First-principles data

With HSE06@PBE, we obtain for the (110) surface plane of NaKSe in F-43m, No. 216 (7.7 Å thick film) an ionization energy of 4.60 eV.
Calculations on the (010) surface of YSc2AlN4 in C2/m (8.0 Å film) with DFT (PBE) yield an ionization energy of 3.39 eV.
Calculations on a sheet of BiSbSeTe2 in R3m (2 layers) with PBE+D3(BJ) (remark: doubtful) yield an ionization energy of 4.85 eV.
With DFT (PBE), we obtain for the (11-20) surface plane of Ca2NI in R-3m, No. 166 (7.5 Å thick film) an ionization energy of 3.43 eV.
With DFT (PBEsol), we obtain for the (11-20) surface plane of ordered Mg0.4Zn0.6S in R3m, No. 160 (5.8 Å thick film) an ionization energy of 6.07 eV.
In the lab, Cu2SnS3 (Cc) shows an ionisation energy of 5.18 eV (powder, photoemission yield spectroscopy). Calculations on the (010) surface plane of monoclinic dicopper tin trisulfide (11.6 Å thick film) with r2SCAN meta-GGA yield an ionization energy of 5.00 eV.
Calculations on the (11-20) surface of Al2PAs in R3m (9.9 Å film) with DFT (PBEsol) yield an ionization energy of 5.49 eV.
Calculations on a (001)-oriented slab of aluminium tantalate (AlTaO4) (around 10 angstroms thick, outermost oxygen swapped out for tellurium) with optB88-vdW yield an ionization energy of 4.59 eV.